{"formula": "tetragonal TiSiC2", "sg": "P-4m2, no. 115", "case": "biaxially strained by +2% in the (110) plane", "xc": "PBEsol on HSE06 bands + spin-orbit coupling", "remark": "doubtful", "μn (directional avg., T = 300 K) [cm2/V·s]": 743.0, "300 K electron mobility averaged within the strain plane [cm2/V·s]": 865.1, "electron mobility μe normal to the strain plane at 300 K [cm2/V·s]": 498.6, "one-third of the trace of the hole mobility tensor at 300 K [cm2/V·s]": 266.3, "average hole mobility in the strained plane at 300 K [cm2/V·s]": 346.4, "hole mobility μ⊥ at 300 K (perpendicular to the strain plane) [cm2/V·s]": 106.1}
{"formula": "2H-AlN", "xc": "PBEsol+D3", "hole effective mass (harmonic mean over directions) [m_0]": 0.643}
{"formula": "cubic antiperovskite Na3OCl", "case": "(001) plane strained biaxially by +1.5%, remaining dimensions unchanged", "xc": "GW (G₀W₀@PBE)", "calculated band gap [eV]": 4.01}
{"formula": "tetragonal AlCuTi2", "sg": "I4/mmm, no. 139", "xc": "EAM (force field)", "lowest ω_opt(Γ) (< 0 if imaginary) [cm⁻¹]": 159.8}
{"formula": "rhombohedral B2AsSb", "sg": "R3m, no. 160", "xc": "DFT (LDA)", "hole effective mass (harmonic mean over directions) [m_0]": 0.227}
{"formula": "hexagonal ZnS", "case": "uniaxial strain ε = +0.8% along [0001]", "xc": "PBEsol on HSE06 bands + spin-orbit coupling", "μn (directional avg., T = 300 K) [cm2/V·s]": 456.1, "electron mobility along the stress direction at 300 K [cm2/V·s]": 482.0, "average electron mobility perpendicular to the stress at 300 K [cm2/V·s]": 443.2, "one-third of the trace of the hole mobility tensor at 300 K [cm2/V·s]": 41.27, "longitudinal hole mobility μh (along the stress, T = 300 K) [cm2/V·s]": 30.03, "average μh normal to the stress axis at 300 K [cm2/V·s]": 46.88, "experiment": "unstrained ZnS (cubic, F-43m): electron mobility = 165 cm²/(V s) (300 K); unstrained ZnS (phase not stated): hole mobility = 10 cm²/(V s) (300 K, high purity)"}
{"formula": "ScInN2", "sg": "P4/mmm", "xc": "DFT-PBEsol", "cell parameter a [angstrom]": 3.220, "c-axis lattice parameter [angstrom]": 4.607, "crystal density [g/cm3]": 6.529, "mean nearest-neighbour distance [angstrom]": 2.277, "minimum distance from N to its nearest neighbors [angstrom]": 2.277, "distance from N to its farthest first-shell neighbor [angstrom]": 2.303}
{"formula": "rock-salt LaTe", "case": "biaxially strained by -4.5% in the (111) plane", "xc": "DFT-PBEsol", "cell parameter a [angstrom]": 6.360, "crystal density [g/cm3]": 6.943, "mean nearest-neighbour distance [angstrom]": 3.180, "minimum distance from La to its nearest neighbors [angstrom]": 3.180, "distance from La to its farthest first-shell neighbor [angstrom]": 3.180, "out-of-plane strain ε⊥ for the (111) orientation [%]": 7.088, "experiment": "unstrained LaTe (cubic, Fm-3m): density = 6.68 g/cm³ (theoretical density); unstrained LaTe (rock-salt, Fm-3m): a = 6.41 Å"}
{"formula": "Li", "sg": "Im-3m", "case": "at 1 GPa", "xc": "DFT-PBE", "single-crystal elastic constant C44 [GPa]": 11.72, "ν (Hill average)": 0.380, "experiment": "Li (Im-3m) at ambient pressure: C44 = 8.8 GPa (300 K); Li (bcc, Im-3m) at ambient pressure: Poisson's ratio = 0.359"}
{"formula": "bct In", "case": "1.5 GPa", "xc": "DFT-r2SCAN", "remark": "doubtful", "calculated band gap [eV]": 0.00, "experiment": "In (I4/mmm) at ambient pressure: band gap = 0 eV (a metal, no gap)"}
{"formula": "trigonal NbTi2CN2", "sg": "P3m1, no. 156", "xc": "PET-OMAD-S (machine-learned potential)", "V/N [Å³/atom]": 9.9}
{"formula": "tetragonal In2BP2As", "sg": "I-4m2, no. 119", "xc": "DFT (LDA)", "V/N [Å³/atom]": 20.2}
{"formula": "rhombohedral TiAlCN", "sg": "R3m, no. 160", "xc": "DFT-PBEsol", "compression modulus [GPa]": 249}
{"formula": "cubic Mg2Si", "sg": "Fm-3m, no. 225", "xc": "DFT-PBEsol", "longitudinal sound velocity vl (polycrystalline) [km/s]": 7.644, "aggregate shear-wave velocity VS [km/s]": 4.790, "Debye characteristic temperature from elastic data [K]": 568.6, "experiment": "Debye temperature = 578 K (from elastic constants, from measured elastic constants)"}
{"formula": "trigonal Mo2W", "sg": "P-3m1, no. 164", "xc": "DFT-r2SCAN", "V/N [Å³/atom]": 15.7}
{"formula": "antifluorite Rb2S", "case": "biaxially strained by -1.2% in the (110) plane", "xc": "PET-OMat-S (machine-learned potential)", "energy relative to the unstrained structure [meV per atom]": 0.903, "mean biaxial stress (tension positive) [GPa]": -0.320}